With WC, we obtain for rhombohedral Hf2IrCo3 (R-3m) a net magnetic moment of 0.47 μB/atom. Calculations on Ba6ZrSe5S3 (Fmm2) with DFT (r2SCAN) yield a mean distance from Se to its nearest neighbour of 2.960 Å. With rev-vdW-DF2, we obtain for hexagonal KLiTe (P63/mmc) a computed smallest direct gap of 2.179 eV. With MEAM (force field), we obtain for tetragonal iron palladium (I41/amd) (+0.5% equibiaxial strain in (001)) an energy relative to the unstrained cell of 0.286 meV/atom and a mean in-plane stress, positive in tension of 0.673 GPa. With hybrid DFT (HSE06), we obtain for HfPtS2 (R-3m) (remark: without LO-TO splitting) a highest zone-center phonon frequency of 465 cm-1. With hybrid DFT (HSE06), we obtain for monoclinic Cu2CdSiTe3S (Cm) a formation energy of -0.37 eV/atom. Calculations on LiNbO3-type magnesium titanium trioxide with DFT-LDA yield a volume of 9.9 Å³/atom. Experiment gives MgTiO3 (R-3) a volume of 10.26 Å³/atom (diffraction). Calculations on monoclinic K2HfCl2I4 (C2/m) (-1.2% uniaxial strain parallel to [001]) with SevenNet-0 (machine-learned potential) yield an energy relative to the unstrained cell of 0.237 meV/atom and a uniaxial stress, positive in tension of -0.161 GPa. With rev-vdW-DF2, we obtain for trigonal arsenic(III) selenide (P-3m1) (at 4 GPa) (remark: without LO-TO splitting) a highest zone-center phonon frequency of 260 cm-1. Calculations on cubic Zr3Te (Pm-3m) with MACE-MPA-0 (machine-learned potential) (remark: without LO-TO splitting) yield a highest zone-center phonon frequency of 163 cm-1. With rev-vdW-DF2, we obtain for cubic CSe (P213) a lowest optical phonon at the zone centre (negative if imaginary) of 45.58 cm⁻¹. With DFT (r2SCAN), we obtain for hexagonal Y2O (P63mc) a lowest optical phonon at the zone centre (negative if imaginary) of 31.96 cm⁻¹.